First-principles data

Compound  Symmetry  Case  Functional  Remark  Result  experiment
lanthanum yttriate (LaYO$_3$)  P$\bar{6}$m2  -1.6% (0001) biaxial strain  HSE06 hybrid DFT  -  computed band gap 3.14 eV  -
Na3InCl6  R3  -  PET-OMat-S (machine-learned potential)  -  bulk modulus 21 GPa  -
Sr2ZrSnO6  Fm-3m  -  HSE06 hybrid DFT  -  mean electron mass 0.37 electron masses  -
manganese dibromide (MnBr$_2$)  C2/m  -  MS1  -  net moment 0.00 μB per atom  -
PbPdI$_6$  R$\bar{3}$m  under biaxial strain of +1.5% in the (0001) plane, other dimensions fixed  PBEsol+DMFT  -  largest lasting moment of a d shell in the paramagnet 0.028 μB; largest instantaneous moment of a d shell 0.803 μB; mass enhancement of the quasiparticles 1.007  -
Cd$_2$BaRb$_2$Se$_4$  C2/m  -  PET-OMat-S (machine-learned potential)  -  volume 35.4 Å³ per atom  -
BaFBr  P4/nmm  on the lattice of BaFCl  GGA-PBEsol  -  lowest optical phonon at the zone centre (negative if imaginary) 78.33 cm⁻¹; mean electronic relative permittivity 3.539; long-wavelength refractive index (mean over directions) 1.881; birefringence (extraordinary less ordinary index) -0.025  unstrained BaFBr (P4/nmm): refractive index 1.738 (powder, at 589 nm, in the basal plane, grain immersion in white light)
antiperovskite SnY$_3$C  -  -  DFT-LDA  doubtful: it includes the strain energy of another functional's geometry  energy of formation -0.75 eV per atom  -